Calculated properties

DFT-r2SCAN gives Sc$_{3}$O (P6$_{3}$22) a N(E) within ~0.2 eV of E$_{F}$ of 1.260 states/eV per atom.

DFT (LDA) predicts that NaTiS$_{2}$ (P$\bar{3}$m1) (pressure: 10 GPa) has a N(E) within ~0.2 eV of E$_{F}$ of 0.508 states/eV per atom and an avg. Fermi velocity v$_{F}$ of 3.674 10⁵ m/s.

DFT-PBEsol predicts that MgPd$_{4}$Ag$_{4}$ (I4/mmm) (biaxial ε$_{∥}$ = +3%, (110) plane) has a N(E) within ~0.2 eV of E$_{F}$ of 0.348 states/eV per atom, a strain energy of 8.654 meV atom⁻¹ and a mean in-plane normal stress in the tension-positive convention of 2.722 GPa.

vdW-DF2 predicts that RuIrCo (Pmm2) has a N(E) within ~0.2 eV of E$_{F}$ of 1.331 states/eV per atom, a DOS spin polarization near E$_{F}$ of -0.34 % and a maximum atom-resolved spin moment of 1.087 μB.

DFT-r2SCAN gives Ta$_{2}$Si (I4/mcm) (uniaxial ε_[100] = +1.6%, ε$_{⊥}$ = 0) a N(E) within ~0.2 eV of E$_{F}$ of 0.501 states/eV per atom, a strain energy of 4.457 meV atom⁻¹ and a uniaxial normal stress (compression negative) of 5.548 GPa.

r2SCAN+rVV10 predicts that HfZr$_{2}$STe$_{5}$ (Cm) (+1% (001) biaxial strain, out-of-plane dimension fixed) has a N(E) within ~0.2 eV of E$_{F}$ of 0.163 states/eV per atom.

SCAN+rVV10 predicts that Sn$_{3}$S$_{4}$Te$_{2}$ (P3m1) (biaxial ε$_{∥}$ = +1%, (0001) plane) has a N(E) within ~0.2 eV of E$_{F}$ of 0.241 states/eV per atom, a strain energy of 1.600 meV atom⁻¹ and a mean in-plane normal stress in the tension-positive convention of 0.933 GPa.

PBEsol+SOC predicts that Mn$_{3}$Sn (Fm$\bar{3}$m) (uniaxial strain ε = -1.5% along [001]) (remark: not the ground state) has a N(E) within ~0.2 eV of E$_{F}$ of 1.260 states/eV per atom, a maximum atom-resolved spin moment of 2.544 μB and a magnitude of the largest atomic orbital magnetic moment of 0.017 μB. When unstrained Mn3Sn (P63/mmc) is measured, the ordered moment is 3 μB (for Mn, by neutron diffraction).

DFT (LDA) predicts that CuTiNS (R-3m) (at 16 GPa) has a N(E) within ~0.2 eV of E$_{F}$ of 0.098 states/eV per atom.

DFT-r2SCAN gives ReHfSe$_{4}$ (Cmmm) a N(E) within ~0.2 eV of E$_{F}$ of 0.502 states/eV per atom, a DOS spin polarization near E$_{F}$ of -11.55 % and a maximum atom-resolved spin moment of 1.491 μB.

WC predicts that Cd$_{4}$Sb$_{2}$Se (I4/mmm) has a N(E) within ~0.2 eV of E$_{F}$ of 0.480 states/eV per atom.

MS-B86bl gives InGa$_{2}$ (I4/mmm) (uniaxial strain ε = +3% along [100]) (remark: doubtful: the k-mesh, or the interpolation on it, may be too coarse) a N(E) within ~0.2 eV of E$_{F}$ of 0.381 states/eV per atom and an avg. Fermi velocity v$_{F}$ of 12.29 10⁵ m/s.

DFT-r2SCAN predicts that TiSi$_{3}$NbC$_{5}$ (P3m1) has a N(E) within ~0.2 eV of E$_{F}$ of 0.295 states/eV per atom.

HSE12 predicts that WNi4 (I4/m) has a N(E) within ~0.2 eV of E$_{F}$ of 0.429 states/eV per atom.

DFT (LDA) predicts that Hf$_{2}$Pt$_{3}$Cu$_{3}$ (Pmmm) has a N(E) within ~0.2 eV of E$_{F}$ of 0.710 states/eV per atom.

PBEsol+SOC predicts that EuNi$_{2}$Ga (P6$_{3}$/mmc) has a N(E) within ~0.2 eV of E$_{F}$ of 1.783 states/eV per atom, a maximum atom-resolved spin moment of 6.432 μB and a magnitude of the largest atomic orbital magnetic moment of 0.483 μB.

SOGGA11 predicts that V$_{2}$Co$_{3}$Cu (Amm2) has a N(E) within ~0.2 eV of E$_{F}$ of 0.887 states/eV per atom, a DOS spin polarization near E$_{F}$ of -34.52 % and a maximum atom-resolved spin moment of 1.010 μB.

PBEsol+SOC predicts that Bi2RuFeO6 (P4/mmm) has a N(E) within ~0.2 eV of E$_{F}$ of 0.521 states/eV per atom, a maximum atom-resolved spin moment of 3.396 μB and a magnitude of the largest atomic orbital magnetic moment of 0.068 μB.

DFT-PBEsol gives cubic perovskite BaNbO$_{3}$ (+1% (111) biaxial strain, out-of-plane dimension fixed) a N(E) within ~0.2 eV of E$_{F}$ of 0.253 states/eV per atom, a strain energy of 3.316 meV atom⁻¹ and a mean in-plane normal stress in the tension-positive convention of 4.062 GPa.

DFT-PBEsol gives Au$_{5}$Si (Amm2) a N(E) within ~0.2 eV of E$_{F}$ of 0.311 states/eV per atom.

DFT-PBEsol predicts that NbW$_{5}$Mo (Fmm2) has a N(E) within ~0.2 eV of E$_{F}$ of 0.426 states/eV per atom.

DFT-HSE06 gives Ag$_{2}$CuAl$_{4}$ (R3m) (biaxial ε$_{∥}$ = -3%, (0001) plane) a N(E) within ~0.2 eV of E$_{F}$ of 0.249 states/eV per atom and a mean in-plane normal stress in the tension-positive convention of -5.411 GPa.

rMS-RPBEl predicts that Mn$_{3}$O (P6$_{3}$22) (in the unit cell of Mn$_{3}$N) (remark: doubtful: the cells may be in different spin or electronic states, so their differences needn't come from the stated change) has a N(E) within ~0.2 eV of E$_{F}$ of 0.995 states/eV per atom, a DOS spin polarization near E$_{F}$ of 27.17 % and a maximum atom-resolved spin moment of 1.705 μB.

DFT-HSE06 predicts that Au5Ag4Sb (P3m1) (at 8 GPa) has a N(E) within ~0.2 eV of E$_{F}$ of 0.209 states/eV per atom.